Simulation summary

Crystal	Symmetry	System	observed	Functional	Remark	Result
CrRh	#123	-	-	r2SCAN meta-GGA	-	lattice parameter along the a axis 2.626 Å; unit cell dimension c 3.655 Å; mass per unit volume 10.20 g/cm3; average nearest-neighbor distance 2.605 Å; shortest nearest-neighbor distance 2.605 Å
vanadium metal	-	slab model of the (0001) surface, approx. thickness 11 Å, Nb instead of the outermost V	-	vdW-DF2	-	electron work function 3.2 eV
In₂Ti₂O₇	#12	-	-	HSE06 hybrid DFT	-	computed bandgap energy 4.9 eV
CaYPTe	#160	-	-	HSE06 hybrid DFT	-	isotropic shear modulus μ (Hill approximation) 40.26 GPa; E_Hill 98.31 GPa; C11 113.6 GPa; C12 29.62 GPa; C13 35.15 GPa; C33 101.7 GPa
In₃GaNAs₃	#8	(010) facet, 10.1 Å thick film	-	r2SCAN meta-GGA	-	computed bandgap energy 0.6 eV
ceria (CeO2)	Fm-3m	(111) surface, 6.2 Å film	CeO2 (Fm-3m): ionisation energy 7.7 eV (film, (111) face, photoelectron spectroscopy)	HSE06 hybrid DFT	-	ionisation energy 7.1 eV
Sr₃Ag₃Zn₇Ga	#1	well-separated dopants	-	r2SCAN meta-GGA	doubtful: the reference from which the result counts may be unsound	E_int of the pair (< 0 for attraction) 0.038 eV
BaIn₂Te₄	#125	neutral tellurium vacancy (V_{Te}), 28-atom simulation cell	-	DFT-LDA	-	computed maximum gap around the Fermi energy 0.662 eV; computed energy gap between occupied and unoccupied states 0.662 eV
TiTaMoRh	F-43m	-	-	PET-OMAD-S (machine-learned potential)	-	longitudinal sound velocity vl (polycrystalline) 5.361 km s⁻¹; polycrystalline shear wave velocity 2.849 km s⁻¹; Debye temperature derived from elastic moduli 381.4 K
BaNiAuP	#129	(100) facet, 7.7 Å thick film	-	HISS	-	computed bandgap energy 0.0 eV
orthorhombic thallous bromide	-	free-standing 2D crystal, 1-layer slab	-	PET-OMAD-S (machine-learned potential)	doubtful: it includes the strain energy of another functional's geometry	ΔHf -0.8 eV per atom
SrLaY₂Co	#10	substitutional scandium impurity at the lanthanum site (Sc_{La}), 1 of 6 replaced	-	DFT (PBEsol)	-	energy of substitution 0.1 eV
WSiGe	#153	-	-	DFT (PBEsol)	-	compression modulus 213 GPa
HfTi₂S₆	#12	-	-	r2SCAN0	-	onset energy of strong light absorption (abs. coeff. 10/μm) 2.452 eV; power reflection coefficient at 589 nm 31.99 %; index of refraction at 589 nm 3.603; optical extinction coefficient at a wavelength of 589 nm 0.045; index of refraction at 193 nm 1.898; optical extinction coefficient at a wavelength of 193 nm 1.893
CsKAgSb	#40	(110) facet, 5.1 Å thick film	-	HSE06 hybrid DFT	doubtful: it includes the strain energy of another functional's geometry	surface formation energy 0.3 J m-2
BaFe₂Si₂	#139	(100) facet, 8.1 Å thick film	-	HSE06 hybrid DFT	doubtful	electron work function 3.3 eV
Sc₂SbSe	#187	substitutional tin impurity at the antimony site (Sn_{Sb}), 1 of 12 replaced	-	r2SCAN+D3(BJ)-ATM	-	DOS within ~0.4 eV of EF 0.463 states/eV per atom
In₆HgTe₄	#2	(110) facet, 4.0 Å thick film	-	r2SCAN meta-GGA	-	ionisation energy 4.8 eV
CrFeNi₆	#123	neutral antisite chromium on the nickel sublattice (Cr_{Ni}) (next to 4 Cr and 8 Ni), 32 atoms per supercell, pure elements as reference	-	PET-OMat-S (machine-learned potential)	-	defect formation enthalpy ΔHf 0.4 eV
Zn₂CrAl₃O₈	#166	neutral aluminum vacancy (V_{Al}), 28-atom simulation cell	-	TASK	-	total magnetic moment per cell 3 Bohr magnetons; largest local spin magnetic moment μ_spin 2.049 Bohr magnetons
Ba₃NiSb₂O₉	#164	-	-	HSE06 hybrid DFT	-	computed maximum gap around the Fermi energy 1.996 eV; computed energy gap between occupied and unoccupied states 1.996 eV; largest local spin magnetic moment μ_spin 1.759 Bohr magnetons
TiNb2Ru3	P-3m1	-	-	r2SCAN+SOC	doubtful: it includes the strain energy of another functional's geometry	ΔHf -0.4 eV per atom
Ga₅AlN₃As₃	#157	-	-	PET-OMAD-S (machine-learned potential)	-	isotropic shear modulus μ (Hill approximation) 32.27 GPa; E_Hill 86.99 GPa; C11 124.2 GPa; C12 78.53 GPa; C13 65.85 GPa; C33 199.3 GPa
Mg₂ZnO₃	#40	(010) facet, 11.9 Å thick film	-	r2SCAN+D3(BJ)-ATM	-	electron affinity (EA) 3.2 eV